Computed values

With vdW-DF3-opt1, we obtain for a neutral S vacancy in Cu3TeS3F [R3m] (32-atom cell, from the pure elements) (remark: doubtful: it includes the strain energy of another functional's geometry) an energy of formation of 1.39 eV.
With DFT (r2SCAN), we obtain for Au substituting for Pt (site 2 of 3) in Ca2MgPt4Ge3 [C222] (1 in 12) a unit-cell parameter a of 6.016 Å, a cell parameter along the b axis of 5.988 Å, a unit-cell parameter c of 10.60 Å, an average bond length at the dopant site (4 nearest neighbors) of 2.570 Å and a volume change per atom of 1.086 %.
With DFT (PBEsol), we obtain for Al on the Co site in YbCo2 [Fd-3m] (1 in 16) (remark: doubtful) a substitution energy of -0.79 eV.
Calculations on a neutral P vacancy defect (3-fold site) in MnPdP [P31m] (27-atom cell, from the pure elements) with BLYP (remark: doubtful: it includes the strain energy of another functional's geometry) yield an energy of formation of 1.30 eV.
Calculations on Ag2Zn2TeO6 [C2/m] with DFT (r2SCAN) yield a hole effective mass (harmonic mean over directions) of 1.648 m_e.
Calculations on TiAgIn [C2/m] with DFT (r2SCAN) yield a unit-cell parameter a of 15.24 Å, a cell parameter along the b axis of 2.979 Å, a unit-cell parameter c of 5.218 Å, a ρ of 7.987 g/cc, a mean nearest-neighbour (NN) spacing of 2.847 Å and a β (conventional cell) of 108.2 degrees.
Calculations on a (1 0 0) slab of IrZn8 [I4/mmm] (12.2 Å film) with HISS yield a workfunction of 3.92 eV.
With SOGGA, we obtain for La4Ag3Cu [P4/mmm] an electronic density of states near the Fermi level (within about 0.4 eV) of 1.092 states/eV per atom.
With MACE-MPA-0 (machine-learned potential), we obtain for ScZrBi [P4/nmm] a single-crystal elastic constant C44 of 19.25 GPa and a Voigt-Reuss-Hill Poisson ratio ν_VRH of 0.350.
Calculations on a (10-11) slab of LaY4Al2 [R-3m] (13.5 Å film) with r2SCAN+SOC yield an electronic density of states near the Fermi level (within about 0.2 eV) of 1.277 states/eV per atom.
With vdW-DF-cx, we obtain for Ge on the P site (site 2 of 2) in B2PSb [R3m] (1 in 18) (remark: doubtful: it includes the strain energy of another functional's geometry) a substitution energy of 0.60 eV.
With HSE12s, we obtain for a neutral O interstitial in Ba2ScTaO6 [Amm2] (30-atom cell) (remark: doubtful: the cells may differ in a second way, such as a distortion that only some of them made, so their differences needn't come from the stated change) a theoretical widest gap in the density of states around E_F of 2.860 eV and a theoretical energy separation between the highest filled and lowest empty states of 2.860 eV. Experimentally, undoped Ba2ScTaO6 (Fm-3m) has a band gap of 4.66 eV (powder, diffuse reflectance).